Calculated properties

| Compound | Space group | System | Theory | Remark | Calculated E_gap [eV] | experimental value |
|---|---|---|---|---|---|---|
| PdGeS₂Se | C2/m | - | PBEsol+DMFT | - | 1.2 | - |
| Ta₄MoRuC₂N₄ | Cm | - | HSE | - | 0.0 | - |
| KTlCl₄ | I4₁/a | +4.5% biaxial strain in the (100) plane | HSE12 | - | 4.2 | - |
| alpha-PbO2-type tin dioxide | Pbcn | - | MS-B86bl | - | 1.4 | SnO2 (Pbcn): band gap = 3.74 eV (film, optical transmission) |
| C₁₀H₁₈Br₂N₄S₂Sn | P1̄ | -2.4% uniaxial strain along [010] | HSE06+D3(BJ) | doubtful: the cells may differ in a second way, such as a distortion that only some of them made, so their differences needn't come from the stated change | 4.5 | - |
| TiPtAl₂ | P4/mmm | - | r2SCAN+rVV10 | - | 0.0 | - |
| Ag2HgGeS2Te2 | Aem2 | - | PBE0 | - | 1.7 | - |
| Mn₃Pb | P4mm | - | PBEsol+DMFT | - | 0.0 | - |
| hafnium oxide | Pa3̄ | - | PBEsol+U | - | 3.8 | HfO2 (phase not stated): band gap = 5.6 eV (approximate, gate dielectric) |
| TlSeS | P2₁/c | - | PBEsol+D3(BJ) | doubtful: the cell's symmetry or starting geometry may have kept it from a lower structure | 0.5 | - |
| Hg₂Be₃Se₃Te₂ | Cm | +2% uniaxial strain along [010], other dimensions held | GW (G0W0 from r2SCAN) | - | 1.5 | - |
| iron disilicide | Fm3̄m | - | OFR2 | - | 0.0 | FeSi2 (orthorhombic β, Cmce): band gap = 0.85 eV (298 K, direct) |